Calculated properties

trigonal Cd2HgSeTe2 (P3m1) was studied in DFT (r2SCAN), where its formation energy equals -0.48 eV per atom.
Within MACE-MPA-0 (machine-learned potential), orthorhombic SrCa3Zn2N4 (Amm2) is found to have a formation energy of -0.70 eV per atom.
Within DFT (PBEsol), tetragonal Pb2ZrTiO6 (P4mm) is found to have a formation energy of -2.45 eV per atom.
monoclinic Hf5CP3N (Cm) was studied in PET-OMat-S (machine-learned potential), where its formation energy equals -1.17 eV per atom.
Within DFT (PBEsol), tetragonal Zn3Ge (I4/mmm) (remark: doubtful: it includes the strain energy of another functional's geometry) is found to have a formation energy of 0.13 eV per atom.
HfZrTi6N8 (P2/m) was studied in r2SCAN+rVV10 (remark: doubtful: it includes the strain energy of another functional's geometry), where its formation energy equals -2.03 eV per atom.
Within PBE+D3(BJ), SiGe5N8 (R-3m) (remark: doubtful: it includes the strain energy of another functional's geometry) is found to have a formation energy of -0.24 eV per atom.
trigonal ScInGa2O6 (P-3m1) was studied in DFT (PBE) (remark: doubtful: it includes the strain energy of another functional's geometry), where its formation energy equals -2.16 eV per atom.
monoclinic PdPt3Ge4 (Pm) was studied in SevenNet-l3i5 (machine-learned potential), where its formation energy equals -0.49 eV per atom.
monoclinic SnSi5Ge5C (Pm) was studied in PET-MAD-S 1.6 (machine-learned potential), where its formation energy equals 0.20 eV per atom.
orthorhombic WCu (Cmme) was studied in SevenNet-l3i5 (machine-learned potential), where its formation energy equals 0.22 eV per atom.
In3GaAs4 (P3m1) was studied in DFT (PBEsol), where its formation energy equals -0.19 eV per atom.
Within DFT (r2SCAN), monoclinic Hf2MoWO10 (Pm) is found to have a formation energy of -2.60 eV per atom.
Within DFT-LDA, hexagonal NbSe2 (P63/mmc) (remark: doubtful: it includes the strain energy of another functional's geometry) is found to have a formation energy of -0.90 eV per atom.
CuPt-ordered In2SbAs was studied in DFT (PBEsol), where its formation energy equals -0.11 eV per atom.
Within PBE+D3(BJ), trigonal Pt3SSe5 (P31m) is found to have a formation energy of -0.39 eV per atom.
tetragonal Hf5CN4 (I4/m) was studied in DFT (PBE), where its formation energy equals -1.62 eV per atom.
monoclinic LiSr4GaAs4 (Cm) was studied in PET-OMat-S (machine-learned potential), where its formation energy equals -0.98 eV per atom.
monoclinic TaVP2 (C2) was studied in DFT-LDA (remark: doubtful: it includes the strain energy of another functional's geometry), where its formation energy equals -0.96 eV per atom.
Within DFT-LDA, CuAl2-type Zr2Ni (remark: doubtful: it includes the strain energy of another functional's geometry) is found to have a formation energy of -0.34 eV per atom. As measured, it has a formation enthalpy of -93.5 kJ/mol (by direct synthesis calorimetry).
orthorhombic Ta4NbWC2N4 (Imm2) was studied in DFT (PBE), where its formation energy equals -0.84 eV per atom.
orthorhombic Ba2SrCaTi4O12 (Imm2) was studied in MACE-MPA-0 (machine-learned potential), where its formation energy equals -3.25 eV per atom.
rhombohedral GeBi2Te4 (R3m) was studied in DFT (r2SCAN) (remark: doubtful: it includes the strain energy of another functional's geometry), where its formation energy equals -0.18 eV per atom. As measured, GeBi2Te4 (R-3m) has a formation enthalpy of -114 kJ/mol.
A 2D sheet of Sb4Se3Te3 was studied in DFT-LDA, where its formation energy equals -0.09 eV per atom.
rhombohedral FeNiC2O6 (R-3) was studied in DFT (PBEsol), where its formation energy equals -1.21 eV per atom.
Within PBE+D3(BJ), ScCl3 (R-3) is found to have a formation energy of -2.24 eV per atom. In the lab, it shows a formation enthalpy of -220.7 kcal/mol (298 K, solution calorimetry).
Within PW91, TiVO4 (Cmmm) (remark: doubtful: it includes the strain energy of another functional's geometry) is found to have a formation energy of -2.78 eV per atom.
Within vdW-DF, tetragonal ScNbO4 (I41/a) is found to have a formation energy of -3.26 eV per atom.
Within r2SCAN+rVV10, a 2D sheet of tetragonal SnPb3O4 (I4mm) (layer count 1) is found to have a formation energy of -1.31 eV per atom.
Within DFT (PBEsol), CsKS (F-43m) is found to have a formation energy of -1.05 eV per atom.
Within DFT (PBEsol), B1 PbTe is found to have a formation energy of -0.37 eV per atom. Measurements on it find a formation enthalpy of -70.7 kJ/mol (298 K).
Within DFT (r2SCAN), monoclinic Al5CuNi4 (C2/m) (remark: doubtful: it includes the strain energy of another functional's geometry) is found to have a formation energy of -0.54 eV per atom.